Calculated properties

| crystal | symmetry | system | functional | remark | result | experimental value |
|---|---|---|---|---|---|---|
| VMnAsSb | P3m1 | - | DFT (PBE) | - | electronic density of states near the Fermi level (within about 0.2 eV) 0.713 states/eV per atom; mean Fermi speed 2.090 10⁵ m/s; spin polarisation of the electronic states near the Fermi level -10.26 %; highest spin magnetic moment among all atomic sites 2.775 μ_B | - |
| hafnium tantalum molybdenum carbide HfTaMoC₃ | P3m1 | +3% shear, axes [11̄00] and [112̄0] | r2SCAN meta-GGA | - | electronic density of states near the Fermi level (within about 0.2 eV) 0.384 states/eV per atom; energy relative to the unstrained structure 6.453 meV atom⁻¹; shear stress component 6.045 GPa | - |
| LiPtCdGa | F-43m | - | DFT (PBEsol) | - | electronic density of states near the Fermi level (within about 0.2 eV) 0.289 states/eV per atom; mean Fermi speed 11.01 10⁵ m/s; G_Hill 26.21 GPa; Hill Young's modulus EH 72.92 GPa; elastic tensor component C11 122.8 GPa; elastic tensor component C12 105.7 GPa | - |
| gamma′-tetracobalt nitride | - | uniaxially strained by +2.4% along [111], zero transverse strain | DFT (PBEsol) | - | electronic density of states near the Fermi level (within about 0.2 eV) 1.361 states/eV per atom; spin polarisation of the electronic states near the Fermi level -79.75 %; highest spin magnetic moment among all atomic sites 1.912 μ_B; applied uniaxial stress (σ > 0 for tension) 8.170 GPa | Co4N (Pm-3m): ordered moment = 1.75 μB (film, for Co, 17 K, polarised neutron reflectivity at 0.5 T) |
| palladium aluminum silicide PdAl₂Si₂ | P3̄m1 | fixed PdAl₂Ge₂ cell | DFT (PBEsol) | - | electronic density of states near the Fermi level (within about 0.2 eV) 0.346 states/eV per atom | - |
| Sr2TiNbO6 | P4/mmm | +1.5% biaxial strain in the (001) plane | DFT (PBEsol) | - | electronic density of states near the Fermi level (within about 0.2 eV) 0.199 states/eV per atom; energy relative to the unstrained structure 6.487 meV atom⁻¹; mean in-plane stress (negative in compression) 5.740 GPa | - |
| titanium nitride | P6₃/mmc | - | DFT-LDA | - | electronic density of states near the Fermi level (within about 0.2 eV) 0.355 states/eV per atom | - |
| B2 HfCo | Pm3̄m | - | DFT (PBE) | not the ground state | electronic density of states near the Fermi level (within about 0.2 eV) 1.114 states/eV per atom; mean Fermi speed 4.036 10⁵ m/s; highest spin magnetic moment among all atomic sites 0.000 μ_B | - |
| scandium titanium nitride Sc₃TiN₄ | Pm3̄m | uniaxially strained by +1% along [111] | DFT (PBEsol) | doubtful | electronic density of states near the Fermi level (within about 0.2 eV) 0.161 states/eV per atom | - |
| titanium palladium silicide TiPdSi₂ | P2₁/m | +3.6% shear, axes [001] and [010] | DFT (PBEsol) | - | electronic density of states near the Fermi level (within about 0.2 eV) 0.334 states/eV per atom; energy relative to the unstrained structure 4.907 meV atom⁻¹; shear stress component 2.986 GPa | - |
| Ga₂TeS | P4/mmm | external pressure of 2 GPa | AM05 | - | electronic density of states near the Fermi level (within about 0.2 eV) 0.310 states/eV per atom; mean Fermi speed 9.579 10⁵ m/s | - |
| molybdenum iridium germanide MoIrGe₂ | P2₁ | - | rSCAN | - | electronic density of states near the Fermi level (within about 0.2 eV) 0.609 states/eV per atom | - |